First-principles data

Si in Cmcm | rev-vdW-DF2 | mean atomic volume 16.1 Å³/atom [measured: Si (Fd-3m): volume 20.02 Å³/atom (298 K, diffraction)]
Ta2ReS4Se2 in P3m1 | rVV10 | a-axis lattice constant 3.379 Å | unit cell dimension c 18.89 Å | calculated density 7.417 g/cm3 | mean nearest-neighbor separation 2.516 Å